DFT results

1. W2MoS6 (Cm), +2.4% biaxial strain in the (001) plane: HSE06+D3(BJ) calculated Eg 1.43 eV
2. CaThI2Br4 (C2): rVV10 calculated Eg 2.97 eV
3. K2YBiS4 (P2/m): DFT (PBEsol) calculated Eg 2.12 eV
4. copper germanium selenide (Cu2GeSe3) (P31m): DFT (PBEsol) calculated Eg 0.00 eV; vs measured: Cu2GeSe3 (Imm2): band gap = 0.8 eV (thermal gap)
5. β-gallium oxide (C2/m), -1% biaxial strain parallel to (001): AM05 calculated Eg 2.46 eV; vs measured: unstrained Ga2O3 (beta, monoclinic, C2/m): band gap = 4.6 eV (powder, 300 K, diffuse reflectance)
6. gallium niobate (GaNbO4) (Cmcm): r2SCAN meta-GGA calculated Eg 4.18 eV
7. AuInSb2 (P4/mmm): HSE06 hybrid DFT calculated Eg 0.00 eV
8. Cd3HgZn2Te6 (Cm), +3% biaxial strain in the (100) plane: HSE06 hybrid DFT calculated Eg 1.13 eV